Calculated properties

Ba2Rh3Pt (R-3m); r²SCAN+rVV10; volume: 20.1 Å³ per atom
MgGe2As2S2 (R-3m); r²SCAN+rVV10; volume: 22.1 Å³ per atom
YGa3 (Pm-3m); r²SCAN+rVV10; volume: 18.9 Å³ per atom
RbNa5B6O12 (C2); r2SCAN meta-GGA; volume: 11.8 Å³ per atom
Y2MgCdSn2 (Immm), no spin; r2SCAN meta-GGA; volume: 25.4 Å³ per atom
K3SbTe3 (R3m); r²SCAN+rVV10; volume: 38.5 Å³ per atom; vs experiment: K3SbTe3 (P213): volume = 40.09 Å³/atom (diffraction)
Ti2Ta4ZnGe (P4/mmm); r2SCAN meta-GGA; volume: 16.7 Å³ per atom
TlReO4 (I4_1/a); r²SCAN+rVV10; volume: 17.5 Å³ per atom; vs experiment: TlReO4 (P21/c): volume = 18.22 Å³/atom (diffraction)
WReB (Fmmm); r2SCAN meta-GGA; volume: 11.9 Å³ per atom
Ba2NdBiO6 (C2/m); r2SCAN meta-GGA; volume: 16.7 Å³ per atom
Co3RhN (Pm-3m); r2SCAN meta-GGA; volume: 10.7 Å³ per atom
CaAlSiH (P3m1); HSE06 hybrid DFT; volume: 17.4 Å³ per atom
CsI3Br (P-6m2); r²SCAN+rVV10; volume: 44.1 Å³ per atom
LiSr2ReO6 (R-3); r2SCAN meta-GGA; volume: 12.2 Å³ per atom
Mg5Ga3 (P6_3/mcm); r2SCAN meta-GGA; volume: 19.9 Å³ per atom
PdAsP (Cc); r²SCAN+rVV10; volume: 18.1 Å³ per atom
BaTeSe6 (R-3); r²SCAN+rVV10; volume: 27.9 Å³ per atom
K2ZnSn (Cmcm); r²SCAN+rVV10; volume: 34.6 Å³ per atom
AuAlGeSe4 (Pccm); r2SCAN meta-GGA; volume: 28.0 Å³ per atom
Hg2B5O9Cl·H2O (P1); DFT (PBEsol); volume: 10.7 Å³ per atom
ordered Ta0.5Nb0.5C (P6_3/mmc); r2SCAN meta-GGA; volume: 11.1 Å³ per atom
LiHg3 (P6_3/mmc); r2SCAN meta-GGA; volume: 21.5 Å³ per atom
CuCd2I5 (P2_1/m); r²SCAN+rVV10; volume: 34.0 Å³ per atom
YBiNb2O8 (P2); r²SCAN+rVV10; volume: 12.6 Å³ per atom
Ba2NiPtO6 (P-3m1); r²SCAN+U; volume: 14.3 Å³ per atom
LiNiH2 (P4/mmm); r2SCAN meta-GGA; volume: 7.1 Å³ per atom
NiZrSe2 (P3m1); r2SCAN meta-GGA; volume: 19.5 Å³ per atom
HgCdSiTe4 (Pc); r²SCAN+rVV10; volume: 32.2 Å³ per atom
K6SrO4 (P-43m); r2SCAN meta-GGA; volume: 23.8 Å³ per atom
NaThS2 (R-3m); r²SCAN+rVV10; volume: 23.5 Å³ per atom
SrAl2P2 (P6_3/mmc); r²SCAN+rVV10; volume: 22.6 Å³ per atom
Sc3Ni2PtBi3 (I-4m2); r²SCAN+rVV10; volume: 20.7 Å³ per atom